With DFT (PBEsol), we obtain for NbHfC2 (#123) a density of 10.60 g/cm³, an avg. NN distance rNN of 2.253 Å, an average distance d_avg from Hf to the 6 nearest atoms of 2.262 Å and an average distance d_avg from Nb to the 6 nearest atoms of 2.262 Å. Calculations on aluminum nitride (+1% biaxial strain parallel to (10-10), zero out-of-plane strain) with DFT (PBEsol) yield a calculated minimum direct band gap of 3.930 eV. In the lab, unstrained AlN (wurtzite, P63mc) shows a band gap of 6.2 eV (300 K, direct). Calculations on ordered W0.75Mo0.25 (#131) with RPBE yield a DOS within ~0.2 eV of EF of 0.410 states/eV per atom. Calculations on L10 GaTi with PW91 yield a volume of 15.8 Å^3/atom. With PW91, we obtain for AlCuCoTa (#99) a DOS within ~0.2 eV of EF of 0.608 states/eV per atom, an average Fermi velocity of 3.632 10⁵ m/s, a ħω_p (directional average) of 4.592 eV, an unscreened plasma energy in the basal plane of 5.205 eV, an intraband plasma energy for polarisation parallel to the c axis of 3.013 eV and a direction-averaged ρλ of 11.57 10⁻¹⁶ Ω m². With DFT-LDA, we obtain for InFe2V (#225) a formation energy from the elements of 0.01 eV/atom. Calculations on Cd3HgS4 (P-43m) with DFT (PBE) yield a formation energy from the elements of -0.53 eV/atom. With r2SCAN meta-GGA, we obtain for ordered Si0.5Ge0.5O2 (#65) a calculated bandgap of 3.92 eV. With r2SCAN meta-GGA, we obtain for B2 ZnY (#221) (under biaxial strain of +1% in the (001) plane) a resistivity ρ at 300 K of 40.0 μΩ·cm. In experiments on unstrained ZnY (β' (ordered beta-brass type), Pm-3m), the resistivity is 30 μΩ cm (single crystal, 298 K, approximate value). Calculations on Hf2ZrB6 (R-3m) with PET-OMAD-S (machine-learned potential) yield a VRH shear modulus G of 207.5 GPa, a Young's modulus E in the Hill approximation of 477.5 GPa, a maximum zone-centre vibrational frequency of the computational cell of 756.4 cm-1, a ΔE_mix vs. P6/mmm HfB2 and P6/mmm ZrB2 of -0.250 meV per atom, a Poisson's ratio (Voigt–Reuss–Hill average) of 0.151 and a longitudinal wave velocity of the polycrystalline aggregate of 7.252 km s⁻¹. Calculations on L12 InPt3 (#221) with vdW-DF-C09 yield a calculated bandgap of 0.00 eV. When it is measured, the band gap is 0 eV (Cu3Au type, a metal, no gap). Calculations on NiAs-type SnIr (#194) with DFT (PBE) yield a volume of 19.9 Å^3/atom. In the lab, SnIr (P63/mmc) shows a volume of 19.05 Å³/atom (diffraction). Calculations on lutetium (#194) with PET-OMat-S (machine-learned potential) yield a volume of 29.5 Å^3/atom. In experiments on it, the volume is 29.69 Å³/atom (diffraction). Calculations on Os2RuTi3 (#164) with TPSS yield a DOS within ~0.4 eV of EF of 0.233 states/eV per atom and a ΔE_mix vs. Pm-3m TiOs and Pm-3m TiRu of -0.568 meV per atom. Calculations on double perovskite barium zinc tungstate with DFT (PBEsol) yield a length of lattice vector a of 8.089 Å, a density of 7.778 g/cm³, an avg. NN distance rNN of 2.135 Å, a shortest W nearest-neighbour distance of 1.930 Å and a largest W–ligand distance in the first coordination shell of 1.930 Å. When Ba2ZnWO6 (Fm-3m) is measured, a = 8.122 Å (experimental value quoted from Iwakura et al.). With DFT (PBE), we obtain for wurtzite ZnS (P63mc) (-2% uniaxial strain along [0001]) a mh* (harmonic average over directions) of 0.413 m_0, a ΔE vs. the undeformed cell of 3.240 meV per atom and a σ_uniaxial (tensile > 0) of -2.369 GPa. Experiment gives unstrained ZnS (P63mc) a hole mass of 0.49 m_e (in the basal plane, top). Calculations on ScInGaN3 (P3m1) (+0.75% biaxial strain in the (0001) plane) with BLYP yield a volume of 12.2 Å^3/atom. With DFT (PBEsol), we obtain for MoTi (#221) a volume of 15.3 Å^3/atom. With DFT (PBEsol), we obtain for AlInScN3 (#156) a VRH shear modulus G of 127.4 GPa, a Young's modulus E in the Hill approximation of 318.7 GPa, an elastic stiffness c11 of 406.7 GPa, an elastic stiffness c12 of 133.7 GPa and an elastic stiffness c13 of 99.21 GPa. With HSE06@PBE, we obtain for lithium borocarbide (#194) (+1% strain along [1-100], no Poisson relaxation) a calculated minimum direct band gap of 1.942 eV. With r2SCAN meta-GGA, we obtain for dimolybdenum nitride (#136) (with the lattice vectors of Ti2N) a DOS within ~0.2 eV of EF of 0.608 states/eV per atom. With r2SCAN meta-GGA, we obtain for Ru3NbTi2 (#123) an out-of-plane (c-axis) ρλ product of 26.39 10⁻¹⁶ Ω m². With DFT (PBEsol), we obtain for NbIr (P4/mmm) a volume of 15.6 Å^3/atom. Measurements on NbIr (P4/mmm) find a volume of 15.67 Å³/atom (diffraction). With DFT-LDA, we obtain for AlGaBAs3 (#156) (+3% biaxial strain parallel to (11-20), zero out-of-plane strain) a ΔE vs. the undeformed cell of 22.36 meV per atom and a mean in-plane normal stress in the tension-positive convention of 5.696 GPa. With DFT (PBEsol), we obtain for palladinite (palladium(II) oxide) a volume of 12.4 Å^3/atom. Experimentally, PdO (P42/mmc) has a volume of 12.23 Å³/atom (diffraction). Calculations on Al2AsSb (P-4m2) with PBE+D3(BJ) (remark: without LO-TO splitting) yield a top zone-centre optical mode of 360 cm-1. With GFN1-xTB (tight binding), we obtain for beta-silicon carbide (at 5 gigapascals) (remark: without LO-TO splitting) a top zone-centre optical mode of 713 cm-1. In experiments on SiC (3C (zinc blende), F-43m) at ambient pressure, the highest zone-centre phonon is 797.5 cm⁻¹ (292 K, FTIR reflectance). Calculations on zinc selenide (+1% uniaxial strain parallel to [111]) with DFT (PBEsol) yield a volume of 22.4 Å^3/atom. As measured, unstrained ZnSe (F-43m) has a volume of 22.55 Å³/atom (diffraction). Calculations on ordered Hg0.5Zn0.5S (#160) with DFT (PBEsol) (remark: without LO-TO splitting) yield a top zone-centre optical mode of 324 cm-1. With DFT (PBE), we obtain for VWSi4 (#123) a DOS within ~0.2 eV of EF of 0.319 states/eV per atom. Calculations on zinc-blende GaAs (F-43m) (+2.4% uniaxial strain along [110], other dimensions held) with GW (G₀W₀@PBE) yield a calculated minimum direct band gap of 1.020 eV. Experimentally, unstrained GaAs (F-43m) has a band gap of 1.4 eV (300 K). With LCBOP (force field), we obtain for diamond (carbon) (under biaxial strain of +1.6% in the (001) plane) a volume of 5.8 Å^3/atom. Measurements on unstrained C (Fd-3m) find a volume of 5.67 Å³/atom (323 K, diffraction).